| Crystal | Space group | System | Theory | Remark | Result | measured |
|---|---|---|---|---|---|---|
| Mn2CoSn | F-43m | +1.2% uniaxial strain along [111] | revTPSS | - | total magnetic moment per atom 2.08 μB/atom | unstrained Mn2CoSn (F-43m): saturation moment per atom 0.745 μB (polycrystal, 5 K, SQUID) |
| TaMoSiC3 | P3m1 | - | PET-OMat-S (machine-learned potential) | - | heat of formation 0.19 eV per atom | - |
| Hg2SeTe | Pmmn | - | DFT-PBEsol | - | ρ 10.11 g/cc; mean nearest-neighbor separation 2.843 Å; unit cell dimension a 4.083 Å; lattice parameter b 5.932 Å; lattice constant c 8.243 Å; ⟨d_NN⟩ (Hg site, 6-fold coordination) 2.924 Å | - |
| TeBr3 | Cm | - | rVV10 | without LO-TO splitting | ω_max(Γ) 207 cm⁻¹ | - |
| Cu3Au-type CrPt3 | - | +1.5% biaxial strain in the (001) plane, other dimensions held | DFT-PBEsol | - | total magnetic moment per atom 0.66 μB/atom | unstrained Cr0.25Pt0.75 (Pm-3m): saturation moment per atom 0.63 μB (spontaneous magnetization) |
| MnP-type IrSi | Pnma | - | LAK | - | electronic DOS in a window of about ±0.4 eV centered on the Fermi energy 0.360 states/eV per atom | - |
| Ta5VPd4 | Cmmm | - | DFT-PBEsol | doubtful: it relaxed to a cell whose proportions differ from the given one's by over 8% | atomic volume 15.9 Å^3/atom | - |
| ScHfRuNi | F-43m | - | DFT-PBEsol | - | lowest Γ-point phonon frequency excluding acoustic modes (imaginary reported as negative) 147.7 cm⁻¹; e-ph coupling constant 0.288; conduction-electron mean free path at room temperature 8.601 nm | - |